| Compound | Symmetry | System | experimental value | Functional | Remark | top zone-centre optical mode [cm⁻¹] |
|---|---|---|---|---|---|---|
| silver(II) oxide (AgO) | P42/mmc, tetragonal | +1.5% biaxial strain in (001), no Poisson relaxation | - | PET-OMat-S (machine-learned potential) | without LO-TO splitting | 409 |
| ordered GaP0.5As0.5 | R3m, rhombohedral | - | - | GFN1-xTB (tight binding) | without LO-TO splitting | 328 |
| In2SbI | P63mc, hexagonal | - | - | PBE+D3(BJ) | without LO-TO splitting | 181 |
| germanium (Ge) | - | - | highest zone-centre phonon 300 cm⁻¹ (at room temperature, by Raman spectroscopy, on intrinsic Ge) | MACE-MPA-0 (machine-learned potential) | without LO-TO splitting | 274 |
| TiTa3Co8 | P3m1 | - | - | EAM (force field) | without LO-TO splitting | 407 |
| tungsten disulfide (WS2) | P63/mmc, hexagonal | ε_biax = -1.5% in the (0001) plane | WS2 (P63/mmc): highest zone-centre phonon 438 cm⁻¹ (at 300 K, by infrared reflectance, on a pressed pellet) | PBE+D3(BJ) | without LO-TO splitting | 445 |
| calcium lead fluoride (CaPbF4) | R-3m, rhombohedral | - | - | WC | without LO-TO splitting | 331 |
| gallium arsenide (GaAs) | - | uniaxially strained by -3% along [001], zero transverse strain | unstrained GaAs (F-43m): highest zone-centre phonon 268.2 cm⁻¹ (far-infrared ellipsometry) | GFN1-xTB (tight binding) | without LO-TO splitting | 226 |
| orthorhombic barium titanate | - | - | highest zone-centre phonon 532 cm⁻¹ (Raman scattering) | PBE | without LO-TO splitting | 551 |
| lead tin sulfide (Pb2SnS3) | P-3m1, trigonal | - | - | PET-OMat-S (machine-learned potential) | without LO-TO splitting | 223 |
| titanium orthosilicate (TiSiO4) | P2, monoclinic | - | - | rigid-ion Morse (force field) | without LO-TO splitting | 1027 |
| ordered Hf0.5Zr0.5 | P-6m2, hexagonal | ε_biax = +3% in the (0001) plane | - | LDA | without LO-TO splitting | 151 |
| α-cristobalite silica | - | pressurized to 1.5 GPa | SiO2 (P41212) at ambient pressure: highest zone-centre phonon 1196 cm⁻¹ (powder, infrared spectroscopy) | non-SCC DFTB (tight binding) | without LO-TO splitting | 1150 |
| CsSe2O6 | Fd-3m, cubic | - | - | PBE | without LO-TO splitting | 509 |
| Ba2Ni2OS2F2 | I4/mmm, tetragonal | - | - | PET-OMat-S (machine-learned potential) | without LO-TO splitting | 414 |
| PbSi3C4 | Pmm2, orthorhombic | at the lattice parameters of SnSi3C4 | - | PBEsol | without LO-TO splitting | 866 |
| TiSiC2 | P3m1, trigonal | - | - | PET-OMat-S+D3(BJ) (machine-learned potential) | without LO-TO splitting | 845 |
| Hf2GeO6 | P-3m1, trigonal | - | - | PBEsol | without LO-TO splitting | 591 |
| potassium niobate (KNbO3) | Pm-3m, cubic | ε_biax = +1% in the (001) plane | unstrained KNbO3 (cubic, Pm-3m): highest zone-centre phonon 826 cm⁻¹ (710 K, LO3 mode, IR reflectance) | PBE | without LO-TO splitting | 466 |
| ordered AlAs0.5P0.5 | P-4m2, tetragonal | under uniaxial strain of -1.5% in the [001] direction | - | PBE+D3(BJ) | without LO-TO splitting | 425 |
| tetragonal TaRu | - | - | - | PW91 | without LO-TO splitting | 144 |
| ordered Ba0.5Sr0.5SnS3 | Imm2, orthorhombic | - | - | MACE-MPA-0 (machine-learned potential) | without LO-TO splitting | 294 |
| ordered CaCl1.5Br0.5 | P-6m2, hexagonal | - | - | PBE | without LO-TO splitting | 278 |
| fluorite-type PtSn2 | Fm-3m | - | - | PBE | without LO-TO splitting | 132 |